Computed values

Q: What does r2SCAN give for Zr5Sb (space group Cmmm) (remark: metallic, and in good metals electrons carry most of the heat)?
A: The K/μ is 2.98, the v_l is 4.53 km/s, the transverse acoustic velocity is 2.18 km/s, the v_m is 2.45 km/s, the θ_D is 258 K and the κ_min is 0.62 W/m·K.

Q: What does r2SCAN+rVV10 give for ZnGa₂Te₂S₂ (space group C2)?
A: The K/μ is 1.74, the v_l is 4.03 km/s, the transverse acoustic velocity is 2.30 km/s, the v_m is 2.55 km/s, the θ_D is 259 K and the κ_min is 0.55 W/m·K.

Q: What does r2SCAN give for La3Mg2Au3In (space group Amm2)?
A: The ρλ along the worst axis is 37.9 ×10⁻¹⁶ Ω m².

Q: What does r2SCAN give for HfCrAl (space group Imma)?
A: The average QTAIM atomic volume of Hf is 17.1 Å³, the average QTAIM atomic volume of Cr is 17.4 Å³ and the average QTAIM atomic volume of Al is 16.4 Å³.

Q: What does r2SCAN give for La₂AgAl (space group P4/mmm)?
A: The Fermi-level DOS projected onto La 5d orbitals (per eV per La atom) is 1.07, the Fermi-level DOS projected onto La 4f orbitals (per eV per La atom) is 0.096, the Fermi-level DOS projected onto Ag 4d orbitals (per eV per Ag atom) is 0.074 and the Fermi-level DOS projected onto Al 3p orbitals (per eV per Al atom) is 0.46.

Q: What does r2SCAN+rVV10 give for CsK₂OsBr₈ (space group P2/m)?
A: The net magnetization is 0.02 Bohr magnetons per atom.

Task: estimate the r2SCAN shifted to the HSE06 gap result for BaSi(AsO₄)₂ (space group C2/m).
Answer: absorption threshold for vertical transitions at α = 1 μm⁻¹ 5.94 eV, theoretical energy difference ΔE (absorption onset minus band gap) 0.31 eV, absorption threshold for vertical transitions at α = 10 μm⁻¹ 7.04 eV, direct absorption coefficient at 589 nm 0.00 per μm and theoretical maximum power conversion efficiency of a 0.5 μm thick solar cell from direct absorption 0.0 %

Q: What does r2SCAN give for Y3AgAu2 (space group P4/mmm)?
A: The reflectance dip wavelength is 440 nm and the dip reflectance is 28 %.

Task: estimate the r2SCAN result for Sr₅Ag₅Zn₂ (space group C2/m).
Answer: density of electronic states at ε_F 0.55 per eV per atom

Q: What does r2SCAN give for Ba8RhPdPt2 (space group Cmmm)?
A: The average net Bader charge per Ba atom is 0.92 e, the average net Bader charge per Rh atom is -1.95 e, the average net Bader charge per Pd atom is -1.69 e and the average net Bader charge per Pt atom is -1.84 e.

Task: estimate the r2SCAN result for Mg₃VNi₂ (space group Fd3̄m).
Answer: heat of formation -0.15 eV per atom

Task: estimate the HSE06 result for SrTaO₂N (space group Pc).
Answer: theoretical band gap E_g 2.66 eV
Measurements on SrTaO2N (tetragonal perovskite, I4/mcm) find a band gap of 2.1 eV (powder, diffuse reflectance).

Q: What does r2SCAN give for LaRu₃B₂ (space group P6/mmm)?
A: The atomic volume is 13.6 Å3/atom.
Measurements on LaRu3B2 (P6/mmm) find a volume of 13.63 Å³/atom (diffraction).

Task: estimate the r2SCAN result for Y₁₁Ru₄In₉ (space group Cmmm).
Answer: n(In 5p) per atom summed over filled states 2.2 and occupied In 5p band center relative to the Fermi level -2.18 eV

Task: estimate the r2SCAN+rVV10 result for C₁₂H₁₇PS₃ (space group P2₁).
Answer: heat of formation -0.09 eV per atom

Task: estimate the r2SCAN+rVV10 result for RbBeInI₄ (space group P2₁/m).
Answer: theoretical minimum direct band gap with spin-orbit coupling 2.89 eV

Q: What does r2SCAN+U+rVV10 shifted to the HSE06 gap give for Cs₃Mn₂Br₂Cl₅ (space group I4/mmm)?
A: The long-wavelength limit of the optical refractive index n_∞ is 1.76, the ion-clamped dielectric constant is 3.11, the n at 589 nm is 1.79, the static electronic birefringence is 0.010, the birefringence at a wavelength of 589 nm is 0.011 and the Abbe coefficient is 37.

Q: What does r2SCAN give for SrSc₂O₄ (space group Fd3̄m)?
A: The average QTAIM atomic volume of Sr is 18.6 Å³, the average QTAIM atomic volume of Sc is 8.7 Å³ and the average QTAIM atomic volume of O is 15.8 Å³.

Q: What does r2SCAN give for Ta₄Rh₅In (space group P4/mmm)?
A: The n(In 5p) per atom summed over filled states is 2.2 and the occupied In 5p band center relative to the Fermi level is -4.13 eV.

Q: What does r2SCAN shifted to the HSE06 gap give for PmBi2PuO8 (space group C2/m)?
A: The principal refractive index at 589 nm (38° from a) is 2.33, the n(589 nm) at 35° from c is 2.52 and the index of refraction along b at a wavelength of 589 nm is 2.64.

Q: What does r2SCAN give for La₂Pt₁₅Ag₂ (space group R3̄m)?
A: The n(La 5d) per atom summed over filled states is 2.0, the occupied La 5d band center relative to the Fermi level is -3.35 eV, the n(La 4f) per atom summed over filled states is 0.2, the occupied La 4f band center relative to the Fermi level is -2.17 eV, the n(Pt 5d) per atom summed over filled states is 8.9 and the occupied Pt 5d band center relative to the Fermi level is -3.27 eV.

Q: What does r2SCAN give for Ta₂CuP (space group P2₁/m)?
A: The Im ε_inter at ħω = 0.5 eV is 73, the Im ε_inter at ħω = 0.75 eV is 50, the Im ε_inter at ħω = 1 eV is 38, the Im ε_inter at ħω = 1.25 eV is 30, the Im ε_inter at ħω = 1.5 eV is 27 and the Im ε_inter at ħω = 2 eV is 22.

Q: What does r2SCAN give for CsLiMnS2 (space group I-4m2)?
A: The hole effective mass in the ab plane is 1.4 m0 and the m*_h,∥c is 1.3 m0.

Task: estimate the r2SCAN result for CrIrBe₄ (space group F4̄3m).
Answer: unscreened Drude plasma frequency ħω_p 3.79 eV, lowest-energy plasmon 7.16 eV, fraction of incident sunlight absorbed by an opaque specimen 52 %, luminous transmittance of a 10 nm thick film 23 % and avg. Im ε_inter for λ from 800 to 2500 nm 15

Task: estimate the r2SCAN result for Ga8BiAs7 (space group F-43m).
Answer: DOS effective mass m_d* of the conduction band 0.028 m0, N_c at 300 K 1.2e+17 cm⁻³, CB1–CB2 separation 0.53 eV, hole effective mass 0.34 m0, DOS effective mass m*_DOS (holes) 1.0 m0 and effective density of states for holes at T = 300 K 2.7e+19 cm⁻³

Task: estimate the r2SCAN+U result for KNa₂CeBr₆ (space group R3).
Answer: DOS effective mass m_d* of the conduction band 40 m0, N_c at 300 K 6.3e+21 cm⁻³, splitting between the lowest CB and the next like-spin CB 0.00 eV, E_CBM(opposite spin) − E_CBM 0.85 eV, DOS effective mass m*_DOS (holes) 23 m0 and effective density of states for holes at T = 300 K 2.8e+21 cm⁻³

Task: estimate the r2SCAN result for Rb₃InO₃ (space group C2/m).
Answer: hole eff. mass (14° from bc-plane normal) 11 m0 and hole mass 14° off the c-axis 20 m0

Task: estimate the r2SCAN result for Li₃Ag₅F₈ (space group R3̄m).
Answer: DOS effective mass m_d* of the conduction band 0.60 m0, N_c at 300 K 1.2e+19 cm⁻³, CB1–CB2 separation 3.62 eV, hole effective mass 1.6 m0, DOS effective mass m*_DOS (holes) 8.6 m0 and effective density of states for holes at T = 300 K 6.4e+20 cm⁻³

Q: What does r2SCAN+rVV10 give for Ca(H₂SO₄)₂(HSO₄)₂ (space group P1̄)?
A: The elastic stiffness constant C44 is 10.5 GPa, the elastic stiffness constant C55 is 12.8 GPa, the elastic stiffness constant C66 is 18.6 GPa, the elastic stiffness constant C14 is -0.5 GPa, the elastic stiffness constant C15 is 2.7 GPa and the elastic stiffness constant C16 is 4.3 GPa.

Q: What does r2SCAN+rVV10 give for Cs₃PbGe₂Br₉ (space group P3̄m1)?
A: The hole effective mass in the ab plane is 0.099 m0 and the m*_h,∥c is 0.10 m0.

Q: What does r2SCAN+rVV10 give for Y₂MnCo (space group R3m)?
A: The G-modulus is 20.8 GPa, the E is 55.4 GPa, the ν is 0.33, the ρ_calc is 5.21 g/cm³, the B is 53.4 GPa and the universal anisotropy is 0.87.

Task: estimate the r2SCAN result for Ti3SnO8 (space group P2).
Answer: average electron effective mass 1.70 m0